rhombohedral CdCu3SnSiO8 (space group R3m), (0001) biaxial strain, ε = -1%; HSE06 hybrid DFT; net magnetic moment: 0.2 μB per atom
Au2SnCO (space group Amm2); DFT (PBEsol); formation energy: 0.4 eV per atom
Fe2Co3Pd3 (space group R-3m); SevenNet-0 (machine-learned potential); formation energy: 0.0 eV per atom
TaSbO5 (space group Pm); DFT (PBE); lowest optical phonon at the zone centre (negative if imaginary): 57.77 cm⁻¹; mean electronic relative permittivity: 4.745; long-wavelength refractive index (mean over directions): 2.178
orthorhombic MnNi2GaSn (space group Pnma); DFT (PBE); lattice constant a: 6.827 Å; lattice constant b: 5.272 Å; lattice constant c: 8.287 Å
hexagonal CaY6Au (space group P-6m2); PET-OMAD-S (machine-learned potential); formation energy: 0.0 eV per atom
trigonal Ti4In2CO (space group P-3m1); MACE-MPA-0 (machine-learned potential); lowest optical phonon at the zone centre (negative if imaginary): 60.15 cm⁻¹
TaNbO5 (space group Pmc21); LAK; calculated band gap: 3.2 eV
orthorhombic W2Nb3 (space group Fmmm); DFT (PBEsol); elastic Debye temperature: 325.1 K
trigonal Co2NiSi6 (space group P-3m1); r2SCAN meta-GGA; lowest optical phonon at the zone centre (negative if imaginary): 104.3 cm⁻¹
YCu (space group Pm-3m), at 2 GPa; SevenNet-0 (machine-learned potential); volume: 21 Å³ per atom
rhombohedral KBe2BO3F2 (space group R32), ε_[11-20] = -1.6%, uniaxial; PET-OMat-S (machine-learned potential); volume: 12 Å³ per atom [measured: unstrained KBe2BO3F2 (R32): volume = 11.78 Å³/atom (diffraction)]
hexagonal Ti5Ge3 (space group P6_3/mcm), (0001) biaxial strain, ε = +1%; DFT (PBEsol); lattice constant a: 7.576 Å; lattice constant c: 5.131 Å; density: 5.955 g/cm³; mean distance to the nearest neighbour: 2.584 Å; shortest distance from Ge to its first shell of neighbours: 2.590 Å; longest distance from Ge to its first shell of neighbours: 3.063 Å [measured: unstrained Ti5Ge3 (P63/mcm): a = 7.537, c = 5.223 Å (diffraction)]
orthorhombic Ga3PAsSb (space group Imm2), (001) biaxial strain, ε = -0.5%; DFT (PBEsol); energy relative to the unstrained cell: 0.474 meV/atom; mean in-plane stress, positive in tension: -0.556 GPa
hexagonal NbMoS4 (space group P-6m2), (0001) biaxial strain, ε = +3%; PBE+D3(BJ); volume: 19 Å³ per atom
hexagonal ZrTiC2 (space group P-6m2); PET-OMAD-S (machine-learned potential); volume: 11 Å³ per atom
Ta3NbO10 (space group Pm), at 15 GPa; DFT (PBEsol); calculated smallest direct gap: 2.639 eV
cubic vanadium nitride (space group Fm-3m); DFT (PBEsol) (remark: without LO-TO splitting); highest zone-center phonon frequency: 392 cm⁻¹
LaAl2N3 (space group P-3m1); DFT (PBE); density of states within about 0.2 eV of the Fermi level: 0.227 states/eV per atom
HfV2SnO8 (space group I-42m); PBE+U; net magnetic moment: 0.2 μB per atom
TaMo3Te8 (space group P-6m2); rev-vdW-DF2; formation energy: -0.3 eV per atom
cubic Li7AgO4 (space group P-43m); MACE-MPA-0 (machine-learned potential); formation energy: -1.6 eV per atom
orthorhombic zirconium titanate (space group Cmmm), ε_[001] = -1.5%, uniaxial; DFT (PBE); volume: 12 Å³ per atom
orthorhombic Sr2TiSnO6 (space group Amm2); DFT (PBEsol); volume: 13 Å³ per atom